Computed values

Within PET-OMat-S (machine-learned potential), V3GeN (No. 63) is found to have a ΔH_f of -0.76 eV/atom.

SrTa2V2O11 (Cm) was studied in rSCAN (remark: doubtful: it includes the strain energy of another functional's geometry), where its ΔH_f equals -2.99 eV/atom.

Within DFT (PBEsol), Co7Rh (No. 187) is found to have a bulk modulus B of 243 GPa.

Li5La (No. 216) was studied in vdW-DF-cx, where its density of states N(E) averaged over approximately E_F ± 0.2 eV equals 0.618 states/eV per atom.

Within DFT (r2SCAN), Mn2Pd5Sb (No. 139) is found to have a mean atomic volume of 15.5 Å³/atom.

C5H5NO3S (P21/c) (at 2 GPa) was studied in PET-OMat-S+D3(BJ) (machine-learned potential), where its mean atomic volume equals 8.8 Å³/atom. Experiment gives C5H5NO3S (P21/c) at ambient pressure a volume of 10.26 Å³/atom (298 K, diffraction).

Zr2SiGeO8 (No. 119) was studied in DSH, where its calculated band-gap energy equals 7.79 eV.

Within DFT (r2SCAN), ordered W0.5Mo0.5Te2 (No. 38) (remark: doubtful: it includes the strain energy of another functional's geometry) is found to have a ΔH_f of -0.18 eV/atom.

MoGdO4 (No. 141) was studied in hybrid DFT (HSE06), where its net spin moment equals 1.00 μB per atom.

NiNbSi3 (No. 65) was studied in DFT (r2SCAN), where its ΔH_f equals -0.28 eV/atom.

Within DFT (PBEsol), Ba2ZnAsBi (Cmc21) is found to have a density of states N(E) averaged over approximately E_F ± 0.2 eV of 0.265 states/eV per atom.

AuTa4 (No. 69) was studied in MACE-MPA-0 (machine-learned potential), where its bulk modulus B equals 199 GPa.

Within SevenNet-0 (machine-learned potential), AgNiIr2Co2 (No. 38) is found to have a lowest q = 0 optical phonon frequency ν_opt (minus sign if imaginary) of 80.18 1/cm.

cubic BaFeO3 (Pm-3m) (+1.2% uniaxial strain along [111]) was studied in PET-OMat-S (machine-learned potential), where its mean atomic volume equals 13.2 Å³/atom. As measured, unstrained BaFeO3 (R3m) has a volume of 13.08 Å³/atom (293 K, diffraction).

Within hybrid DFT (HSE06), Cs2BaCd2Se4 (C2/m) is found to have a calculated band-gap energy of 2.45 eV.

Within DFT (LDA), NbO2 (No. 225) is found to have a density of states N(E) averaged over approximately E_F ± 0.2 eV of 1.152 states/eV per atom, a ⟨v_F⟩ of 1.942 10⁵ m/s and a relative total energy (I41/a phase taken as zero) of 148.0 meV atom⁻¹.

Within DFT (PBEsol), CdSnO3 (Pnma) is found to have a ΔH_f of -1.51 eV/atom.

SnTl2BeTe4 (No. 42) was studied in DFT (r2SCAN), where its ΔH_f equals -0.31 eV/atom.

Within SOGGA, In3PAsSb (No. 6) is found to have a R(589 nm) of 40.59 %, an optical constant n at 589 nm of 3.847, an optical constant n at 193 nm of 0.855 and an optical extinction coefficient at a wavelength of 193 nm of 2.185.

Ni3Rh2 (No. 139) was studied in r²SCAN+SOC, where its density of states N(E) averaged over approximately E_F ± 0.2 eV equals 1.052 states/eV per atom, its largest local magnetic moment (spin contribution) equals 0.887 μB and its magnitude of the largest atomic orbital magnetic moment equals 0.060 μB.

Within hybrid DFT (HSE06), ZnSiPAs (No. 9) is found to have a mean atomic volume of 20.2 Å³/atom.

MoBaSe3 (No. 194) (external pressure of 2 GPa) was studied in DFT (r2SCAN), where its net spin moment equals 0.29 μB per atom.

Within hybrid DFT (HSE06), SnGaPt2Mg4 (No. 187) (remark: doubtful: it includes the strain energy of another functional's geometry) is found to have a ΔH_f of -0.71 eV/atom.

C12H16Cl2AuN4O2 (No. 2) was studied in optPBE-vdW (remark: doubtful: it includes the strain energy of another functional's geometry), where its ΔH_f equals -0.20 eV/atom.

Within revTPSS, TiTe3 (No. 123) is found to have a mean atomic volume of 27.9 Å³/atom.

Within hybrid DFT (HSE06), Mn2HfZr2S8 (C2/m) is found to have a net spin moment of 0.77 μB per atom.

GdSrF5 (No. 123) was studied in DFT (PBEsol), where its mean atomic volume equals 13.2 Å³/atom.

Within hybrid DFT (HSE06), rocksalt CsF is found to have a calculated band-gap energy of 7.26 eV. Experimentally, it has a band gap of 10.0 eV.

CrGeAl2 (No. 139) (external pressure of 5 GPa) was studied in DFT (r2SCAN), where its density of states N(E) averaged over approximately E_F ± 0.4 eV equals 0.384 states/eV per atom and its largest local magnetic moment (spin contribution) equals 2.599 μB.

Within DFT (PBEsol), SnGeSi4N8 (No. 6) (uniaxial strain ε = -0.5% along [100]) is found to have a mean atomic volume of 11.6 Å³/atom.

Co2ZrP2 (No. 139) was studied in MACE-MPA-0 (machine-learned potential), where its elastic modulus C44 equals 77.17 GPa, its Poisson's ratio (Voigt–Reuss–Hill average) equals 0.326, its longitudinal wave speed c_L in a polycrystal equals 6.558 km s⁻¹, its transverse wave speed c_T in a polycrystalline solid equals 3.334 km s⁻¹ and its Debye temperature from elastic wave velocities equals 477.2 K.

Within hybrid DFT (HSE06), Cs2GeClBr3 (Immm) is found to have a calculated direct band gap of 1.889 eV and a median photon energy hν for optical transitions of 6.431 eV.